Within MACE-MPA-0 (machine-learned potential), hexagonal AuGaO<sub>2</sub> (P6<sub>3</sub>/mmc, #194) is found to have a volume of 13 Å³/atom.

Na4TeO5 (P-1) (-3.6% biaxial strain in the (100) plane) was studied in PBE, where its volume equals 12 Å³/atom. Experimentally, unstrained Na4TeO5 (P-1) has a volume of 11.88 Å³/atom (diffraction).